- La3Cu3Bi2Sb2 (space group I213): HSE06 computed smallest valence-to-conduction band separation at the same k-point 0.58 eV
- orthorhombic In2O12W3 (space group #60): HSE06 computed smallest valence-to-conduction band separation at the same k-point 6.17 eV
- rhombohedral BiO4V (space group #160): r2SCAN computed smallest valence-to-conduction band separation at the same k-point 3.32 eV
- SrZnGaSi5As2 (space group P-3m1): HSE06 computed smallest valence-to-conduction band separation at the same k-point 1.31 eV
- Ra7Th(BO3)6 (space group R-3): HSE06 computed smallest valence-to-conduction band separation at the same k-point 5.36 eV, computed electronic band gap Eg with SOC included 5.26 eV
- sulvanite-type Cu3VTe4 (space group P-43m): HSE06 computed smallest valence-to-conduction band separation at the same k-point 1.35 eV
- orthorhombic AsIn2P (space group #65): HSE06 computed smallest valence-to-conduction band separation at the same k-point 1.05 eV
- MgZnBr4 (space group P2/m): HSE06 computed smallest valence-to-conduction band separation at the same k-point 4.76 eV
- MoO3 (space group I23): r2SCAN+U computed smallest valence-to-conduction band separation at the same k-point 1.99 eV [observed: MoO3 (orthorhombic alpha-MoO3, Pnma): smallest direct gap 3.2 eV (nanostructure, diffuse reflectance spectroscopy)]
- tetragonal Ga2HgP4Si (space group #121): HSE06 computed smallest valence-to-conduction band separation at the same k-point 2.14 eV, computed electronic band gap Eg with SOC included 2.07 eV, calculated density 4.93 g cm⁻³, formation energy ΔEcp relative to the most competing phases 4 meV per atom
- rhombohedral BGdO3 (space group #167): HSE06 computed smallest valence-to-conduction band separation at the same k-point 6.85 eV, computed electronic band gap Eg with SOC included 6.51 eV
- rhombohedral Er7In6O24Tl3 (space group #148): HSE06 (remark: 4f levels left out) computed smallest valence-to-conduction band separation at the same k-point 2.65 eV, computed electronic band gap Eg with SOC included 2.64 eV